Q: What does PBEsol give for Co5AgCu (I4mm)?
A: The formation energy is 0.21 eV per atom.

Q: What does GW (G0W0@r²SCAN) give for RuGa2 (Fddd) ((001) plane strained biaxially by -0.5%)?
A: The calculated band gap is 0.87 eV.
Measurements on unstrained RuGa2 (Fddd) find a band gap of 0.36 eV (polycrystal, 95% dense, Arrhenius fit of resistivity above 500 K).

Q: What does r²SCAN give for CdAlPS (R3m)?
A: The volume is 22.5 Å³ per atom.

Task: estimate the MACE-MPA-0 (machine-learned potential) result for rock-salt ZrC (Fm-3m).
Answer: bulk modulus 277 GPa
Experimentally, it has a bulk modulus of 223.1 GPa (rock salt, single crystal, from stiffness constants).

Task: estimate the MS0 result for CuAlSTe (P1) (remark: doubtful: it includes the strain energy of another functional's geometry).
Answer: formation energy -0.53 eV per atom

Q: What does HSE06+D3 give for CCl3F3Si (C2/m) (+2.4% uniaxial strain along [100], other dimensions held)?
A: The calculated smallest direct gap is 7.945 eV.

Q: What does r²SCAN give for gamma-TiAl (P4/mmm)?
A: The lattice constant a is 2.814 Å, the lattice constant c is 4.053 Å, the density is 3.871 g/cm³, the mean distance to the nearest neighbour is 2.814 Å, the shortest distance from Ti to its first shell of neighbours is 2.814 Å and the longest distance from Ti to its first shell of neighbours is 2.840 Å.
Measurements on TiAl (tetragonal P4/mmm) find a = 2.831, c = 4.067 Å (phase in multiphase Ta-doped Ti-Al alloy, XRD Rietveld refinement). Measurements on TiAl (γ, tetragonal, P4/mmm) find a density of 3.84 g/cm³.

Q: What does PET-MAD-S 1.6 (machine-learned potential) give for Ca2Ni3As (R-3m) (+2.4% shear, axes [0001] and [11-20])?
A: The energy relative to the unstrained cell is 0.879 meV/atom and the shear stress is 0.767 GPa.

Task: estimate the r²SCAN+D3(BJ) result for WS2 (P-6m2) (+1.5% (0001) biaxial strain, out-of-plane dimension fixed).
Answer: mean electron effective mass 0.42 electron masses

Q: What does rSCAN give for BaSrSnBiO6 (F-43m)?
A: The density of states within about 0.2 eV of the Fermi level is 0.109 states/eV per atom.

Task: estimate the SevenNet-0 (machine-learned potential) result for FeIr8 (I4/mmm) (+3% biaxial strain in the (001) plane).
Answer: energy relative to the unstrained cell 15.08 meV/atom and mean in-plane stress, positive in tension 5.253 GPa

Task: estimate the PBEsol result for NbVMo4 (P2_1/m).
Answer: density of states within about 0.4 eV of the Fermi level 0.559 states/eV per atom

Q: What does r²SCAN+D3(BJ) give for C20H28S4 (P-1) (remark: doubtful: the cell isn't fully relaxed)?
A: The formation energy is -0.11 eV per atom.

Q: What does PBEsol+DMFT give for 1T-PdSe2 (P-3m1)?
A: The largest lasting moment of a d shell in the paramagnet is 0.040 μB, the largest instantaneous moment of a d shell is 0.944 μB and the mass enhancement of the quasiparticles is 1.032.

Task: estimate the r²SCAN result for Sr2GeF8 (C2/m).
Answer: calculated band gap 6.13 eV

Task: estimate the LDA result for In5AlGa2PAs7 (Pm) (-3% biaxial strain in the (100) plane) (remark: doubtful: the gap is so narrow that the bands may be crossed or inverted).
Answer: calculated smallest direct gap 0.029 eV